Calculated properties

Sc2AlN3 in I4/mmm, at 1.5 GPa
functional: GGA-PBEsol
volume: 10.3 Å³ per atom

GaIn3Se3S in Cm, uniaxial strain ∥ [001]: +1%
functional: LDA
volume: 26.4 Å³ per atom

Ga5PAs4 in I-4m2, ε_biax = -0.8% in the (001) plane
functional: HSE06
volume: 22.2 Å³ per atom

Al2BeSiN4 in I-42m
functional: SevenNet-0 (machine-learned potential)
volume: 9.6 Å³ per atom

HgIn2TeSe3 in Cm
functional: r2SCAN+D3(BJ)
volume: 30.5 Å³ per atom

ScNaSe2 in R3m
functional: MACE-MPA-0+D3(BJ) (machine-learned potential)
volume: 22.7 Å³ per atom

AuRbC2 in P4_2/mmc
functional: PET-OMat-S (machine-learned potential)
volume: 28.5 Å³ per atom

Ga2Mg in Fd-3m
functional: r2SCAN+D3(BJ)
volume: 18.2 Å³ per atom
experimental value: Ga2Mg (P63/mmc): volume = 19.01 Å³/atom (diffraction)

TlRbTe in R3m
functional: GGA-PBEsol
volume: 41.6 Å³ per atom

Pt3TiZr2GeSi2 in Imm2
functional: PET-OMat-S (machine-learned potential)
volume: 18.7 Å³ per atom

CoFeTiSi in F-43m, ε_biax = +1.5% in the (001) plane
functional: MS-B86bl
volume: 11.6 Å³ per atom

CaPtH4 in Immm
functional: r²SCAN
volume: 10.8 Å³ per atom

MgCs2I2Cl2 in I4/mmm, uniaxial strain ∥ [100]: -1.5%
functional: LDA
volume: 33.7 Å³ per atom

SnGe6Pb in R3m
functional: GAM
volume: 29.5 Å³ per atom

cubic V3Si
functional: r2SCAN+D3(BJ)-ATM
volume: 12.7 Å³ per atom
experimental value: volume = 13.03 Å³/atom (diffraction)

Sn2GeSi9 in P3m1
functional: HISS
volume: 22.2 Å³ per atom